Task: estimate the GGA-PBEsol result for Cs2Sn2Cl3Br3 (Pmm2) (+1.2% biaxial strain in the (001) plane).
Answer: average volume per atom 36 A^3/atom

Task: estimate the GGA-PBE result for C4 Ta2 Ti1 V5 (P3m1, #156).
Answer: average volume per atom 12 A^3/atom

Q: What does GGA-PBE give for ordered Ge0.625Sn0.375 (P3m1, #156)?
A: The average volume per atom is 28 A^3/atom.

Q: What does PET-MAD-S 1.6 (machine-learned potential) give for Bi1 Li1 N4 Ta2 (I-4m2, #119)?
A: The average volume per atom is 12 A^3/atom.

Q: What does GGA-PBE give for ordered W0.5Mo0.5Rh3 (P-6m2, #187)?
A: The calculated VBM–CBM gap is 0.0 eV.

Q: What does PET-OMAD-S (machine-learned potential) give for TaCo3 (R-3m) (at 5 GPa)?
A: The average volume per atom is 11 A^3/atom.
In experiments on TaCo3 (R-3m) at ambient pressure, the volume is 12.21 Å³/atom (diffraction).

Q: What does GGA-PBE give for Au2 B1 C2 (I4/mmm, #139)?
A: The density of states within about 0.2 eV of the Fermi energy is 0.204 states/eV per atom.

Q: What does HSE03 give for LuTaP2Cl2 (R-3m) (at 6 GPa)?
A: The calculated VBM–CBM gap is 0.0 eV.

Q: What does GGA-PBE give for alpha-sodium manganese dioxide (remark: not the ground state)?
A: The average volume per atom is 11 A^3/atom.
In experiments on it, the volume is 10.70 Å³/atom (diffraction).

Task: estimate the MACE-MPA-0 (machine-learned potential) result for Pt7 Rh1 (P4/mmm, #123).
Answer: softest optical mode frequency at q = 0 (negative if unstable) 34.39 cm-1

Q: What does PBE+D3(BJ) give for S2 Se2 Ta1 W1 (P-6m2, #187)?
A: The density of states within about 0.2 eV of the Fermi energy is 0.444 states/eV per atom, the isotropic shear modulus μ (Hill approximation) is 36.60 GPa, the VRH Young's modulus is 90.88 GPa, the elastic tensor component C11 is 193.5 GPa, the elastic tensor component C12 is 57.71 GPa and the elastic tensor component C13 is 9.75 GPa.

Q: What does GGA-PBEsol give for Pd5 Ti3 (P4/mmm, #123)?
A: The lattice parameter along the a axis is 3.257 Å, the c-axis length is 11.33 Å, the crystal density is 9.335 g cm⁻³ and the average nearest-neighbour interatomic distance is 2.643 Å.
In the lab, it shows a = 3.263, c = 11.436 Å (tetragonal tP8).

Task: estimate the GGA-PBEsol result for Pb3CdSSe3 (R3m) (+1% biaxial strain in the (0001) plane).
Answer: CBM effective mass 0.12 m0

Task: estimate the HSEsol result for rutile titanium dioxide (P42/mnm, #136) (+2.4% equibiaxial strain in (110), other strain components zero).
Answer: calculated lowest direct band-gap energy E_dir 3.137 eV
Measurements on unstrained TiO2 (rutile, P42/mnm) find a smallest direct gap of 3.2 eV.

Q: What does GFN1-xTB (tight binding) give for C2 Ge2 Pb1 Si3 (P3m1, #156)?
A: The softest optical mode frequency at q = 0 (negative if unstable) is 31.66 cm-1.

Task: estimate the MACE-MPA-0 (machine-learned potential) result for Nb1 O6 Sr2 Ti1 (P4/mmm, #123) (at 8 GPa).
Answer: average volume per atom 12 A^3/atom